First-principles data

Within rSCAN, ordered GaP0.875As0.125 (space group Cm) (remark: doubtful) is found to have a m_e* of 0.27 m_0. Experimentally, CoAs (Cmcm) has a volume of 13.43 Å³/atom (diffraction). CoAs (space group P63/mmc) was studied in MACE-MPA-0 (machine-learned potential), where its volume equals 14 Å³/atom. Within PBE+D3(BJ), Mo4S5Se3 (space group Pm) is found to have a cell parameter a of 5.527 Å, a lattice parameter b of 3.196 Å, a unit-cell edge length c of 12.41 Å, a ρ of 5.918 g/cm³, a mean NN distance of 2.430 Å and an angle between the a and c axes of the conventional cell of 90.45 degrees. ordered Hf0.5Ti0.5N (space group P4/mmm) (uniaxially strained by +1.6% along [110]) was studied in PET-OMat-S (machine-learned potential) (remark: without LO-TO splitting), where its highest-frequency Γ mode without LO–TO splitting equals 547 cm^-1.